DFT results

CsNa2Sb (space group Fm-3m) by SOGGA -> volume per atom 31.5 A^3/atom
Sr2Y2AgAuSe2Te4 (space group Amm2) by r²SCAN -> ΔH_f -1.51 eV per atom
CdSnO3 (space group R3c) by BEEF-vdW -> average electron effective mass 0.14 m_e
In2GaAlS4 (space group I-4) by LDA -> lowest zone-center optical phonon frequency (negative if imaginary) 42.61 cm⁻¹
Co2SbAsS2 (space group P21), uniaxial [001] strain of +3%, laterally clamped by PET-OMat-S+D3(BJ) (machine-learned potential) -> lowest zone-center optical phonon frequency (negative if imaginary) 116.5 cm⁻¹
Zr2N (space group R-3m) by GGA-PBEsol -> density 6.823 g/cm³, average nearest-neighbor distance ⟨d_NN⟩ 2.245 Å, a 3.254 Å, c-axis length 15.64 Å, average nearest-neighbor distance at the 3-coordinate Zr site 2.245 Å
MgZn5O6 (space group P31m) by r2SCAN+D4 (remark: doubtful: it includes the strain energy of another functional's geometry) -> ΔH_f -1.91 eV per atom
La2Rh2Ag (space group P2/m), biaxially strained by -1.2% in the (001) plane by r2SCAN+SOC -> theoretical electronic band gap 0.00 eV
Rb2TiF4Cl2 (space group C2/m) by GGA-PBEsol -> Debye temperature (elastic) 184.4 K
Pd2AuAl3 (space group P4/mmm), same cell size and shape as Pd2NiAl3 by HSE12s -> theoretical electronic band gap 0.00 eV
Rb2HSeI (space group P21/m) by PET-OMAD-S+D3(BJ) (machine-learned potential) (remark: doubtful: it relaxed to a cell whose proportions differ from the given one's by over 8%) -> bulk modulus B_0 12 GPa
MgCdPb2Sb4 (space group I-4) by GGA-PBEsol (remark: without LO-TO splitting) -> highest phonon wavenumber at q = 0 (without LO–TO splitting) 253 cm⁻¹
TaW (space group Cmme) by r²SCAN -> a 3.221 Å, unit-cell parameter b 4.613 Å, c-axis length 9.065 Å, density 17.99 g/cm³, average nearest-neighbor distance ⟨d_NN⟩ 2.737 Å
Li2Ga (space group Cmcm), under uniaxial strain of +2% in the [010] direction by r²SCAN -> a 4.497 Å, unit-cell parameter b 9.569 Å, c-axis length 4.301 Å, density 3.001 g/cm³, average nearest-neighbor distance ⟨d_NN⟩ 2.644 Å, minimum distance from Ga to its nearest neighbors 2.587 Å [lab value: Li2Ga (Cmcm): a = 4.562, b = 9.542, c = 4.364 Å (X-ray diffraction, on the paper's own axes)]
HfTa2Cu (space group P4/mmm) by GGA-PBEsol -> DOS near E_F (about ±0.4 eV) 0.943 states/eV per atom, ω_max(Γ) of the simulation cell 197.9 cm⁻¹
SbScO3 (space group R3m) by HISS (remark: doubtful) -> directionally averaged hole effective mass (harmonic mean) 1.811 m_e